cubic CsTl2GaF6 (F-43m)
functional: HSE06 with spin-orbit coupling
minimum direct gap minus fundamental gap from HSE06 with spin-orbit coupling: 0.11 eV
decrease in the HSE06 bandgap on including SOC: 0.51 eV

tetragonal Y2Cu2O5 (I41/amd)
functional: r²SCAN
volume per atom: 13.4 Å³ per atom
observed: Y2Cu2O5 (Pna21): volume 13.05 Å³/atom (diffraction)

tetragonal BeCr2O7 (P42/m), nonmagnetic calculation
functional: r2SCAN+U
volume per atom: 24.9 Å³ per atom

tetragonal LaMg2H7 (P41212)
functional: HSE
theoretical bandgap: 3.73 eV

Ni2AlSi (P21)
functional: GGA-PBE
shear modulus of elasticity: 67.8 GPa
Young's modulus E: 180 GPa

orthorhombic CsMn2Sb2 (Pmmn)
functional: r²SCAN
enthalpy of formation: -0.42 eV atom⁻¹

orthorhombic Er2HfO4Br2 (Ccce)
functional: GGA-PBE
volume per atom: 19.0 Å³ per atom

orthorhombic KUVO6 (Cmme)
functional: r2SCANh
theoretical E_g (direct): 3.80 eV
ρ_calc: 3.98 g/cm3

Na3NbSe4 (R3c)
functional: GGA-PBE
enthalpy of formation: -0.97 eV atom⁻¹

InTe (Fm-3m)
functional: r2SCAN+rVV10
enthalpy of formation: -0.39 eV atom⁻¹
observed: InTe (I4/mcm): formation enthalpy -71.2 kJ/mol (298.15 K, direct synthesis in a calorimetric bomb)

monoclinic NaHSe (Cc)
functional: r²SCAN
volume per atom: 24.9 Å³ per atom

PtTeI8 (P2)
functional: optB86b-vdW
theoretical bandgap: 0.77 eV

monoclinic KGdGeS4 (P21)
functional: GGA-PBE
volume per atom: 26.7 Å³ per atom

tetragonal CsNaTe (P4/nmm)
functional: GGA-PBE
enthalpy of formation: -1.03 eV atom⁻¹

tetragonal TiCl2F (P42/mmc)
functional: r2SCAN+U
enthalpy of formation: -2.50 eV atom⁻¹

orthorhombic BiBO3 (Pna21)
functional: HSE
theoretical E_g (direct): 4.76 eV